DFT results

zincblende Sn0.5Ge0.5 by DFT (PBE) -> density of states within about 0.4 eV of the Fermi level 0.070 states/eV per atom
O4 Pb3 Sn1 (I4mm) by DFT-LDA -> calculated smallest direct gap 1.712 eV
CsCdBr3 (P63/mmc), (10-10) surface, 13.2 Å film by DFT (PBEsol) -> ionization potential 5.74 eV
palladium, film, in (111) orientation,, about 13 Å thick, with Pt for the outermost Pd by DFT (PBE) -> density of states within about 0.2 eV of the Fermi level 2.144 states/eV per atom
InAlO3 (R3m) by HSE06@PBE -> calculated band gap 3.88 eV
Cd6 Hg1 Mg5 S6 Te6 (P31m) by WC (remark: doubtful: it includes the strain energy of another functional's geometry) -> energy of mixing from CdHgSTe and CdMgSTe in the P3m1 structure 16.33 meV/atom
B3 magnesium oxide(110) surface, 6.4 Å film by DFT-LDA -> electron affinity 2.96 eV [experimental value: MgO (Fm-3m): electron affinity = 1.2 eV]
ordered AlP0.75As0.25 (R3m) by DFT (PBEsol) -> static dielectric constant 10.8
Al2 Nb1 Ru3(10-10) surface (P-3m1), 11.3 Å film by DFT (PBE) -> work function 4.37 eV
I4 Pb1 Sn1 (P2/m) by HSE06+D3(BJ) -> calculated band gap 2.53 eV
PdNiGeSi (Pmc21) by MACE-MPA-0 (machine-learned potential) -> formation energy -0.43 eV per atom
rock-salt LiCl (Fm-3m) by revTPSS (remark: doubtful: it includes the strain energy of another functional's geometry) -> formation energy -1.88 eV per atom [experimental value: formation enthalpy = -408.3 kJ/mol, or -2.116 eV per atom (at 298 K)]